Simulation summary

SCAN run on Li₂MnO₈V₃ (space group P6₃mc, No. 186), sheared by +4.5% between the [11̄00] and [0001] axes finished: magnetic moment = 0.57 μB/atom
MACE-MPA-0 (machine-learned potential) run on NbO₁₀TaV₂ (space group Pm, No. 6), -1% uniaxial strain parallel to [010] finished: volume = 13.6 Å³/atom
vdW-DF-cx run on CaMnO3 (space group I4/mcm) (remark: doubtful) finished: hole mass (harmonic mean over directions) = 2.652 m_e
DFT-LDA run on high quartz (O₂Si) finished: formation energy = -3.16 eV/atom [experimental value: O2Si (alpha quartz, P3121): formation enthalpy -910.7 kJ/mol (single crystal, 298.15 K)]
PET-MAD-S 1.6 (machine-learned potential) run on AsNb₂P₃Ta₂ (space group Cm, No. 8), +2.4% equibiaxial strain in (010) finished: volume = 16.7 Å³/atom
PET-OMAD-S (machine-learned potential) run on HfTiGe2 (space group Pmma) finished: bulk modulus = 122 GPa
DFT-LDA run on LiFeS2 (space group P-3m1) finished: density of states within about 0.2 eV of the Fermi level = 0.888 states/eV per atom, mean Fermi velocity = 1.419 10⁵ m/s, spin polarisation near the Fermi level = -78.00 %, largest spin moment on one atom = 0.853 μB
SevenNet-0 (machine-learned potential) run on Li3In (space group Fm-3m), +3% uniaxial strain along [110], other dimensions held finished: energy relative to the unstrained cell = 2.058 meV/atom, uniaxial stress, positive in tension = 1.213 GPa
DFT (PBE) run on GeHfO₄ (space group P4̄m2, No. 115), P = 3 GPa finished: electron effective mass = 0.25 m_e
CHGNet 0.3.0 (machine-learned potential) run on Ba₂O₄Ti (space group I4/mmm, No. 139) finished: volume = 15.9 Å³/atom [experimental value: Ba2O4Ti (P21/c): volume 17.65 Å³/atom (diffraction)]
DFT (PBE) run on Al₂InN₄Sc (space group P3m1, No. 156), -0.75% equibiaxial strain in (112̄0) (remark: without LO-TO splitting) finished: highest zone-center phonon = 778 cm-1
DFT (PBEsol) run on AlGaInP₃ (space group P3m1, No. 156), +1% equibiaxial strain in (0001) finished: energy relative to the unstrained cell = 2.163 meV/atom, mean in-plane stress, positive in tension = 1.616 GPa